DFT results

orthorhombic barium titanate
functional: HSE06
calculated minimum direct band gap: 3.932 eV
experimental value: BaTiO3 (P4mm): smallest direct gap = 3.05 eV (298 K, optical absorption)

MnMoB2 (I-4m2)
functional: PBEsol
formation energy from the elements: -0.55 eV/atom

rock-salt ZrN (Fm-3m)
functional: optB88-vdW
V/N: 12.3 Å³/atom
experimental value: volume = 11.99 Å³/atom (diffraction)

magnesium silicon nitride (P3m1), +1% isotropic strain within the (0001) plane
functional: LDA
calculated band-gap energy: 1.31 eV
experimental value: unstrained MgSiN2 (wurtzite-type superstructure, orthorhombic, Pna21): band gap = 5.6 eV (powder, X-ray absorption and emission spectroscopy)

RbLi₂Sb (#225)
functional: r²SCAN
hole effective mass (harmonic mean over directions): 0.267 m₀

LiAgNiTe2 (C2/m)
functional: PET-OMat-S (machine-learned potential)
remark: without LO-TO splitting
top zone-centre optical mode: 446 cm-1

CdZnS2 (Pm)
functional: HSE06@PBE
calculated band-gap energy: 2.40 eV

ZnSc$_2$O$_4$ (Fd-3m), -1% isotropic strain within the (001) plane
functional: rev-vdW-DF2
calculated minimum direct band gap: 3.063 eV

CdZnSe2 (P3m1), +1.5% shear strain between [1-100] and [0001]
functional: PBEsol
strain energy: 0.303 meV/atom
tangential stress: 0.253 GPa

Nb2HfN3 (C2/m)
functional: PBEsol
formation energy from the elements: -1.42 eV/atom

MgCdZnO$_3$ (P3m1), uniaxially strained by +4.5% along [0001], zero transverse strain
functional: PBE
lowest ω$_{opt}$(Γ) (< 0 if imaginary): 65.40 cm-1

rock-salt strontium sulfide (Fm-3m)
functional: PBEsol
calculated band-gap energy: 2.39 eV
experimental value: band gap = 4.1 eV

tellurium dioxide (P4$_3$2$_1$2)
functional: HSE06@PBE
calculated minimum direct band gap: 4.171 eV
experimental value: smallest direct gap = 3.79 eV (alpha-TeO2 (paratellurite), powder, diffuse reflectance spectroscopy)

Ca$_3$P$_2$As$_4$Cl$_4$ (P3m1)
functional: rev-vdW-DF2
calculated band-gap energy: 0.00 eV

TiVO4 (I-4m2)
functional: PBE
remark: doubtful: differences from other cells or methods may come from unequal k-meshes, smearings or other settings
spin polarisation in the vicinity of the Fermi level: 95.46 %

WTiO$_4$ (Cmmm), +3.6% [100] uniaxial strain
functional: LDA
calculated band-gap energy: 0.00 eV

ZrSiC2 (P63mc), -2.25% uniaxial strain along [0001], other dimensions held
functional: r²SCAN
avg. NN distance r$_{NN}$: 1.954 Å
shortest C–neighbor distance in the first coordination shell: 1.864 Å
largest C–ligand distance in the first coordination shell: 2.104 Å

LaZnPO (P4/nmm), -0.5% isotropic strain within the (100) plane
functional: HSE06@PBE
calculated band-gap energy: 1.43 eV
experimental value: unstrained LaZnPO (P4/nmm): band gap = 1.5 eV (approximate)

Sn$_2$ZrPtS$_4$Se$_4$, atomically thin sheet, uniaxial strain of +3% in the sheet plane, transverse to the shortest primitive vector
functional: optB86b-vdW
E$_{vac}$ − E$_{VBM}$: 6.07 eV

thiospinel tricobalt tetrasulfide
functional: PBE
near-Fermi-level density of states (DOS, window half-width ≈ 0.4 eV): 0.663 states/eV per atom

BiSb$_5$Te$_9$, atomically thin sheet, uniaxial strain of +1% parallel to the shortest primitive vector
functional: WC
E$_{vac}$ − E$_{VBM}$: 4.99 eV

NbWMo2S8 (Pmm2), +2.4% uniaxial strain along [100]
functional: rev-vdW-DF2
calculated band-gap energy: 0.00 eV

ilmenite-type MnGeO3 (R-3)
functional: PBEsol
remark: doubtful: differences from other cells or methods may come from unequal k-meshes, smearings or other settings
largest atomic spin magnetic moment: 3.954 μ_B
experimental value: ordered moment = 4.6 μB (for Mn, at 4.2 K, by neutron diffraction, on a powder)

ordered Mg$_{0.25}$Cd$_{0.75}$S$_{0.375}$Se$_{0.625}$ (Cm), (001) in-plane biaxial strain of +2%, no out-of-plane cell relaxation
functional: MACE-MPA-0 (machine-learned potential)
strain energy: 6.533 meV/atom
direction-averaged in-plane stress σ$_{ip}$ (positive for tension): 1.800 GPa

Y$_5$Fe$_5$In (Cmcm)
functional: PBE
largest atomic spin magnetic moment: 1.500 μ_B

AuGaO$_2$ (P3m1)
functional: PBE
V/N: 13.9 Å³/atom

Ba2S3 (I41md), +3% uniaxial strain along [001]
functional: SevenNet-0+D3(BJ) (machine-learned potential)
strain energy: 3.790 meV/atom
axial stress under uniaxial loading (tensile positive): 1.358 GPa

Pt$_2$CoNi (I-4m2)
functional: PET-OMat-S (machine-learned potential)
Voigt–Reuss–Hill shear modulus: 78.31 GPa
Young's modulus (Voigt–Reuss–Hill average): 206.0 GPa
c$_{11}$: 244.1 GPa
c$_{12}$: 157.5 GPa
c$_{13}$: 149.0 GPa
c$_{33}$: 276.2 GPa

K$_2$PdBr$_3$Cl (Amm2)
functional: optB88-vdW
V/N: 31.8 Å³/atom

ordered Cd$_{0.25}$Mg$_{0.5}$Zn$_{0.25}$O (Amm2)
functional: HSE06@PBE
calculated minimum direct band gap: 3.029 eV

yttrium sesquicarbide (I-43d), +2.25% isotropic strain within the (001) plane
functional: r²SCAN
near-Fermi-level density of states (DOS, window half-width ≈ 0.4 eV): 0.336 states/eV per atom
strain energy: 11.68 meV/atom
direction-averaged in-plane stress σ$_{ip}$ (positive for tension): 5.755 GPa

MnVN2 (R-3m), -1% uniaxial strain along [11-20]
functional: MACE-MPA-0 (machine-learned potential)
V/N: 8.3 Å³/atom